Computed values

DFT (PBE) gives Ga4PAs2Sb (Amm2) (ε_[010] = -1%, uniaxial) an a-axis lattice constant of 4.108 Å, a unit-cell edge length b of 8.146 Å, a unit-cell edge length c of 11.67 Å, a ρ_calc of 4.945 g/cm^3, an average nearest-neighbor distance of 2.458 Å and a min. Sb–1NN distance of 2.589 Å.

r2SCAN+D3(BJ) predicts that SnF2Br2 (Cmmm) (biaxial ε∥ = +1.2%, (010) plane) has an a-axis lattice constant of 4.228 Å, a unit-cell edge length b of 15.77 Å, a unit-cell edge length c of 4.225 Å, a ρ_calc of 3.732 g/cm^3, an average nearest-neighbor distance of 2.243 Å and a min. Sn–1NN distance of 2.112 Å.

r2SCAN meta-GGA predicts that Pd2SrGe2 (I4/mmm) (8 GPa) has an a-axis lattice constant of 4.284 Å, a unit-cell edge length c of 10.06 Å, a ρ_calc of 8.020 g/cm^3 and an average nearest-neighbor distance of 2.643 Å. Measurements on Pd2SrGe2 (ThCr2Si2-type body-centered tetragonal, I4/mmm) at ambient pressure find a = 4.397, c = 10.065 Å (X-ray powder diffraction).

DFT (PBEsol) gives Mo2Ti5C3N4 (Imm2) (biaxial ε∥ = +3%, (100) plane) an a-axis lattice constant of 2.953 Å, a unit-cell edge length b of 4.379 Å, a unit-cell edge length c of 21.79 Å, a ρ_calc of 6.166 g/cm^3, an average nearest-neighbor distance of 2.121 Å and a min. C–1NN distance of 2.096 Å.

DFT (PBEsol) gives MoWRe2O12 (P4mm) (biaxial ε∥ = -0.8%, (001) plane) an a-axis lattice constant of 5.273 Å, a unit-cell edge length c of 7.622 Å, a ρ_calc of 6.614 g/cm^3, an average nearest-neighbor distance of 1.821 Å, a min. W–1NN distance of 1.807 Å and a d_max from W to its first coordination shell of 2.033 Å.

DFT (PBEsol) gives WSnK2O6 (P4/mmm) an a-axis lattice constant of 3.973 Å, a unit-cell edge length c of 8.142 Å, a ρ_calc of 6.161 g/cm^3 and an average nearest-neighbor distance of 2.110 Å.

DFT (PBEsol) gives GaInO3 (R32) (biaxial ε∥ = +1%, (0001) plane) an a-axis lattice constant of 5.336 Å, a unit-cell edge length c of 13.79 Å, a ρ_calc of 6.814 g/cm^3, an average nearest-neighbor distance of 2.040 Å, a min. O–1NN distance of 1.992 Å and a d_max from O to its first coordination shell of 2.101 Å.

r2SCAN meta-GGA predicts that Al6WNb (P4/mmm) (16 GPa) has an a-axis lattice constant of 3.705 Å, a unit-cell edge length c of 8.149 Å, a ρ_calc of 6.513 g/cm^3, an average nearest-neighbor distance of 2.620 Å, a min. Al–1NN distance of 2.620 Å and a d_max from Al to its first coordination shell of 2.773 Å.

DFT (PBEsol) predicts that SnHfSi2O8 (I-4m2) has an a-axis lattice constant of 6.541 Å, a unit-cell edge length c of 6.014 Å, a ρ_calc of 6.213 g/cm^3 and an average nearest-neighbor distance of 1.713 Å.

DFT (PBEsol) gives BiNbLi2Se6 (R-3) an a-axis lattice constant of 6.330 Å, a unit-cell edge length c of 19.21 Å, a ρ_calc of 5.902 g/cm^3, an average nearest-neighbor distance of 2.597 Å, a min. Nb–1NN distance of 2.559 Å and a d_max from Nb to its first coordination shell of 2.559 Å.

PBE+D3(BJ) gives TiHf2S3Se3 (P3m1) (biaxial ε∥ = -1.2%, (0001) plane) an a-axis lattice constant of 3.548 Å, a unit-cell edge length c of 17.61 Å, a ρ_calc of 6.383 g/cm^3, an average nearest-neighbor distance of 2.531 Å, a min. Ti–1NN distance of 2.425 Å and a d_max from Ti to its first coordination shell of 2.586 Å.

DFT (PBE) gives carborundum (P3m1) an a-axis lattice constant of 3.099 Å, a unit-cell edge length c of 12.68 Å, a ρ_calc of 3.156 g/cm^3, an average nearest-neighbor distance of 1.898 Å, a min. Si–1NN distance of 1.897 Å and a d_max from Si to its first coordination shell of 1.906 Å. When SiC (4H, P63mc) is measured, the density is 3.2 g/cm³.

r2SCAN meta-GGA gives GaInSTe (Fmmm) an a-axis lattice constant of 6.951 Å, a unit-cell edge length b of 11.03 Å, a unit-cell edge length c of 11.60 Å, a ρ_calc of 5.138 g/cm^3 and an average nearest-neighbor distance of 2.791 Å.

DFT (PBEsol) predicts that a free-standing 2D crystal of Ni2PClBr2 has an a-axis lattice constant of 3.449 Å, a unit-cell edge length b of 4.653 Å, an average nearest-neighbor distance of 2.321 Å, a distance between the outermost atomic planes of 5.213 Å, a min. Br–1NN distance of 2.378 Å and a d_max from Br to its first coordination shell of 2.404 Å.

PBE+U predicts that Mn2Co2V2O9 (P-3c1) has an a-axis lattice constant of 5.165 Å and a unit-cell edge length c of 14.00 Å.

r2SCAN meta-GGA gives a free-standing 2D crystal of thallium monofluoride an a-axis lattice constant of 5.209 Å, a unit-cell edge length b of 5.209 Å, an average nearest-neighbor distance of 2.427 Å and a distance between the outermost atomic planes of 3.185 Å.